PET-OMat-S (machine-learned potential) predicts that IrO4V (No. 65) has a highest zone-centre vibration of the computed cell of 671.2 cm⁻¹.
DFT-r2SCAN gives As2Ba (No. 15) a volume of 29 Å³/atom. As measured, As2Ba (Pc) has a volume of 28.99 Å³/atom (diffraction).
DFT-r2SCAN predicts that AgGaPdPt (No. 139) ((001) plane strained biaxially by +1%) has a volume of 15 Å³/atom.
DD-RSH-CAM predicts that ordered Ba0.75Ca0.25S (No. 123) has a calculated band gap of 3.8 eV.
SevenNet-0 (machine-learned potential) predicts that CuSnSb (F-43m) has a volume of 24 Å³/atom.
rev-vdW-DF2 predicts that palladium ditelluride (No. 58) has a density of states within about 0.2 eV of the Fermi level of 0.535 states/eV per atom.
PET-OMat-S (machine-learned potential) gives ordered Al0.25In0.75N (No. 221) an energy of formation of 0.1 eV/atom.
TPSS gives ZrHfNb2N4 (P3m1) a volume of 11 Å³/atom.
DFT-HSE06 predicts that BeBiNa (No. 194) (remark: without LO-TO splitting) has a top optical phonon of 498 cm-1.
PET-OMat-S (machine-learned potential) predicts that Nb5W (No. 12) (remark: without LO-TO splitting) has a top optical phonon of 211 cm-1.
optB86b-vdW gives strontium hafnium oxide (No. 63) ((001) biaxial strain, ε∥ = +3%, ε⊥ = 0) a calculated band gap of 3.1 eV. In experiments on unstrained SrHfO3 (cubic perovskite, Pm-3m), the band gap is 6.1 eV.
PET-OMat-S (machine-learned potential) predicts that In2Ir2Sr (No. 139) has a bulk modulus of 96 GPa.
DFT (LDA) predicts that S4Te2Zr3 (No. 156) has a density of states within about 0.2 eV of the Fermi level of 0.273 states/eV per atom.
TASK gives AsB3P4Sb2 (No. 160) a density of states within about 0.2 eV of the Fermi level of 0.231 states/eV per atom.
PET-OMAD-S+D3(BJ) (machine-learned potential) predicts that Al3As6Ga2In (No. 156) ((0001) biaxial strain, ε∥ = +4.5%, ε⊥ = 0) has an energy relative to the unstrained cell of 43.56 meV/atom and a mean in-plane stress, positive in tension of 6.082 GPa.
rev-vdW-DF2 predicts that ordered Hf0.5Zr0.5S2 (No. 164) ((0001) plane strained biaxially by +1.5%) has a calculated band gap of 0.9 eV.
DFT-HSE06 predicts that Ag2Se4Zn (No. 88) has a lowest optical phonon at the zone centre (negative if imaginary) of -36.26 cm⁻¹.
DFT-r2SCAN gives CSi3 (No. 44) ((001) plane strained biaxially by -4.5%) (remark: without LO-TO splitting) a top optical phonon of 701 cm-1.
DFT-r2SCAN predicts that Cd2MgTe4Zn (No. 8) has a lattice constant a of 15.08 Å, a lattice constant b of 4.531 Å, a lattice constant c of 7.871 Å, a density of 5.171 g/cm³, a mean distance to the nearest neighbour of 2.734 Å and a β of the conventional cell of 99.89 °.
TASK predicts that S3Se2TeTi3 (No. 156) has a calculated band gap of 0.0 eV.
WC predicts that CdPt3 (No. 221) ((001) plane strained biaxially by +1.6%) has a density of states within about 0.2 eV of the Fermi level of 0.931 states/eV per atom and a mean Fermi velocity of 4.246 10⁵ m/s.
PET-OMat-S (machine-learned potential) predicts that LaLiNaScTe4 (No. 10) has a volume of 30 Å³/atom.
DFT-r2SCAN predicts that Ge4S3Se2Sn2Te (No. 8) (remark: doubtful: it relaxed to a cell whose proportions differ from the given one's by over 8%) has a calculated band gap of 0.1 eV.
DFT-r2SCAN gives Al4S7Sr (No. 15) (under uniaxial strain of +1% in the [010] direction) a static permittivity of 9.